DFT-r2SCAN gives intermetallic TaNbPt$_{2}$ [Cmmm] a calculated band gap of 0.0 eV. DFT-r2SCAN gives YbPS4 [I41/acd] a sizes of spin moments (with spin-orbit coupling, Yb) of 0.57 μB. DFT-r2SCAN gives iridium niobium telluride (IrNb$_{3}$Te$_{6}$) [P6$_{3}$22] a states at the Fermi level of 0.50 per eV per atom. DFT-r2SCAN gives 155Gd Mössbauer spectroscopy of barium gadolinium iridium oxide (Ba$_{3}$Gd$_{2}$IrO$_{9}$) [P-3m1] an isomer shift against a source in SmPd3 (Gd) of 0.37 mm/s, a quadrupole coupling (Gd) of -0.18 mm/s, a field gradient Vzz (Gd) of -0.41 ×10²¹ V/m² and a field gradient's asymmetry (Gd) of 0.00. DFT-HSE06 gives NaV2O5 [Pmmn] a calculated least direct gap of 1.55 eV. Measurements on NaV2O5 (Pmmn) find an optical gap of 0.9 eV (single crystal, 300 K, ellipsometry). r²SCAN+U predicts that CuMn$_{2}$(AsO$_{4}$)$_{2}$ [P-1] has an electron density of states mass of 8.3 m_e, an effective density of conduction states at 300 K of 6e+20 per cm³, a distance to the next conduction band of its spin of 2.60 eV, a hole mass of 9.6 m_e, a hole density of states mass of 7.9 m_e and an effective density of valence states at 300 K of 5.6e+20 per cm³. r²SCAN shifted to the HSE06 gap predicts that Ra2Ca(BO3)2 [C2/m] has a refractive index at long wavelengths of 1.79, an electronic permittivity of 3.19, a refractive index at 589 nm of 1.81, a birefringence at long wavelengths of 0.071, a birefringence at 589 nm of 0.075 and a Abbe number of 57. DFT-r2SCAN gives LaNiRhSbAs [P4/nmm] an electrons per atom (filled shells, As 4s) of 1.6, a band centre from the Fermi level (filled shells, As 4s) of -11.51 eV, an electrons per atom (filled shells, As 4p) of 3.6 and a band centre from the Fermi level (filled shells, As 4p) of -3.97 eV.